When the Y-Rh-Au compound YRhAu<sub>2</sub> (P4/mmm) is calculated with HISS, the density of states within about 0.4 eV of the Fermi level is 0.144 states/eV per atom. We ran PBEsol on the Au<sub>Ag</sub> defect in Co-Ag compound CoAg (P-3m1) (1 of 18 replaced) and found that its lattice constant a is 2.692 Å, its lattice constant c is 8.751 Å, its mean distance from the doped site to its 12 nearest neighbours is 2.764 Å and its change in volume per atom is 0.163 %. When a neutral Ge vacancy (site 3 of 3) in Si2CGe (Pmm2) (48-atom cell) is calculated with HSE06, the density of states within about 0.4 eV of the Fermi level is 0.087 states/eV per atom. We ran HSE06 on Sn substituting for In (12-fold site) in Ag7Cu2In3 (Pm) (1 in 9) and found that its density of states within about 0.4 eV of the Fermi level is 0.242 states/eV per atom. We ran HSE06 on the (100) face of Zr<sub>2</sub>Sr<sub>2</sub>Sb<sub>2</sub>OF<sub>2</sub> (I4/mmm) (t<sub>film</sub> = 6.5 Å) and found that its work function is 2.96 eV. When BeHg<sub>2</sub>Te<sub>3</sub> (beryllium mercury telluride) (Cmc2<sub>1</sub>) is calculated with PBEsol, the bulk modulus is 47 GPa. When the La<sub>Zr</sub> defect in ZrSnSe<sub>4</sub> (zirconium tin selenide) (Cmc2<sub>1</sub>) (1 of 6 replaced) is calculated with r²SCAN+D3(BJ), the calculated widest gap near the Fermi level is 0.709 eV and the calculated gap between filled and empty levels is 0.000 eV. When the (11-20) face of Ca-Pd-Zn-Ga compound CaPdZnGa (R3m) (t<sub>film</sub> = 8.7 Å) is calculated with r2SCAN, the mean distance to the nearest neighbour is 2.622 Å, the distance between the film's outermost nuclei is 6.615 Å and the shortest distance between two atoms is 2.468 Å. When the Zr<sub>Nb</sub> defect in NbS (niobium sulfide) (P3m1) (1 of 18 replaced) is calculated with r2SCAN, the density of states within about 0.4 eV of the Fermi level is 0.575 states/eV per atom. We ran r2SCAN on the H<sub>i</sub>[0] defect in Y<sub>5</sub>Ge<sub>3</sub> (yttrium germanide) (Fmmm) (32 atoms/cell) and found that its largest shift of a host atom is 0.027 Å. When the (100) surface of Ti2Pd2Ag (P4/mbm) (7.4 Å film) is calculated with HISS, the density of states within about 0.2 eV of the Fermi level is 0.631 states/eV per atom. When ZnCdO2 (Cm) is calculated with r2SCAN, the shear modulus (Hill average) is 26.60 GPa, the Young's modulus (Hill average) is 74.58 GPa, the energy of mixing from ZnO and CdO in the P63mc structure is 6.383 meV/atom, the Poisson's ratio (Hill average) is 0.402, the longitudinal speed of sound in a polycrystal is 5.075 km/s and the transverse speed of sound in a polycrystal is 2.056 km/s. When substitutional Al on the Bi site in rhombohedral double perovskite Ba2BiTaO6 (1 out of 4) is calculated with HSE06, the calculated widest gap near the Fermi level is 3.859 eV and the calculated gap between filled and empty levels is 3.859 eV. When Ba2BiTaO6 (R-3) is measured, the band gap is 3.2 eV (film, 40 nm, optical absorption). We ran PBEsol on the (0001) face of Ca-Pd-Au compound CaPd<sub>3</sub>Au<sub>2</sub> (R-3m) (t<sub>film</sub> = 14.0 Å) and found that its surface energy is 1.14 J/m2. We ran vdW-DF2 on the (010) face of ordered Cd<sub>0.6</sub>Hg<sub>0.4</sub>S<sub>0.8</sub>Te<sub>0.2</sub> (Imm2) (t<sub>film</sub> = 8.5 Å) (remark: doubtful: it includes the strain energy of another functional's geometry) and found that its surface energy is 0.30 J/m2. We ran r²SCAN+D3(BJ) on the Ga<sub>Si</sub> defect (site 1 of 2) in Ge<sub>3</sub>Si<sub>2</sub>C (P3m1) (1 of 18 replaced) (remark: doubtful) and found that its substitution energy is 0.13 eV. We ran PBEsol on the (010) face of ZnSnO<sub>3</sub> (zinc tin oxide) (Pnc2) (t<sub>film</sub> = 11.7 Å) and found that its calculated smallest direct gap is 0.887 eV. In experiments on bulk ZnSnO3 (R-3), the optical gap is 3.7 eV (at an unstated temperature, by optical absorption). We ran PET-OMat-S (machine-learned potential) on Co3Ru3Ge2Si (P-62m) and found that its bulk modulus is 195 GPa. When Zn3Cd5Te8 (P1) is calculated with SOGGA (remark: doubtful: it includes the strain energy of another functional's geometry), the energy of mixing from ZnTe and CdTe in the I4/m structure is 9.266 meV/atom. When CdZn3S2Se2 (Cm) is calculated with PBEsol, the hole mass (harmonic mean over directions) is 0.272 m_e, the shear modulus (Hill average) is 26.44 GPa, the Young's modulus (Hill average) is 70.07 GPa, the Poisson's ratio (Hill average) is 0.325 and the longitudinal speed of sound in a polycrystal is 4.522 km/s. When the Nb<sub>Ta</sub>[0] defect (site 4 of 4) in Ta-Nb compound Ta<sub>8</sub>Nb<sub>5</sub> (P-1) (supercell size: 26 atoms, chemical potential limit: Ta-rich) is calculated with PBEsol, the formation energy is 0.00 eV. We ran PBEsol on the Al<sub>Ge</sub> defect in IrCuGeS<sub>4</sub> (Imma) (1 of 4 replaced) and found that its substitution energy is -1.27 eV. When the Cl<sub>F</sub> defect (site 2 of 6) in Ag<sub>3</sub>SbF<sub>12</sub> (P-1) (1 of 24 replaced) is calculated with HSE06, the calculated widest gap near the Fermi level is 2.095 eV and the calculated gap between filled and empty levels is 0.214 eV. We ran HSE06 on the S<sub>P</sub> defect (site 3 of 6) in Ga<sub>4</sub>In<sub>3</sub>P<sub>6</sub>As (Imm2) (1 of 12 replaced) and found that its calculated widest gap near the Fermi level is 1.322 eV and its calculated gap between filled and empty levels is 0.000 eV.